Computed values

| Formula | Space group | Case | Theory | Remark | Result | measured |
|---|---|---|---|---|---|---|
| mercury thiochromite | Fd-3m | - | r2SCAN0 | - | formation energy -1.0 eV/atom | - |
| Pb₂VO₂(SeO₃)₂Cl | P2₁ | - | SCAN | - | theoretical band gap 1.6 eV | Pb2VO2(SeO3)2Cl (monoclinic): band gap 2.41 eV |
| scheelite lithium yttrium tetrafluoride | - | - | PBE+D3 | - | formation energy -3.8 eV/atom | - |
| pseudowollastonite-type strontium metasilicate | - | - | r²SCAN | - | volume 15 Å³/atom | volume 14.92 Å³/atom (293 K, diffraction) |
| åkermanite (dicalcium magnesium disilicate) | - | - | HSEsol | of the electrons alone, at long wavelengths | refractive index 1.64; birefringence 0.00794 | refractive index 1.633 (akermanite, at 589 nm), size of the birefringence 0.006 (åkermanite) |
| zinc hexathiohypodiphosphate | C2/m | on the r2SCAN+rVV10 structure | DD-r2SCANH with spin-orbit coupling | - | theoretical band gap 3.6 eV | optical gap 3.4 eV |
| orthorhombic platinum monogermanide | - | - | RPBE | - | formation energy -0.5 eV/atom | formation enthalpy -91 kJ/mol (by direct synthesis calorimetry) |
| tungsten(VI) oxytetrafluoride | P-1 | - | SCAN | - | formation energy -2.8 eV/atom | WOF4 (C2/m): formation enthalpy -1414.5 kJ/mol (298 K) |
| BeAl2O4 | Pnma | - | MACE-MPA-0 (a learned potential that was trained on PBE), at its own relaxed structure and not DFT's | - | formation energy -2.9 eV/atom | formation enthalpy -2301.2 kJ/mol (orthorhombic, 298 K) |
| NaBrO3 | P213 | - | r2SCANh | - | static dielectric constant 6 | static permittivity 5.7 (298 K, unclamped, at 1 kHz) |
| perovskite lanthanum rhodium oxide | - | - | vdW-DF3-opt2 | - | theoretical band gap 0.6 eV | band gap 1.6 eV |
| covellite copper(II) sulphide | - | - | optB88-vdW | - | formation energy -0.3 eV/atom | formation enthalpy -53.1 kJ/mol (covellite, 298.15 K) |
| MnIrSn | F-43m | - | HSE | in its own antiferromagnetic order | net magnetic moment 0.0 μB/atom | - |
| half-Heusler DyNiSb | - | - | BLYP | - | volume 23 Å³/atom | volume 20.92 Å³/atom (diffraction) |
| PbBiO₂Cl | Cmcm | on the r2SCAN structure | DD-RSH-CAM with spin-orbit coupling | - | theoretical least direct gap 3.51 eV | optical gap 2.45 eV (at an unstated temperature, by diffuse reflectance, on a powder) |
| potassium lead chloride | P2₁/c | - | SCAN | it relaxed far from the starting structure | formation energy -1.6 eV/atom | - |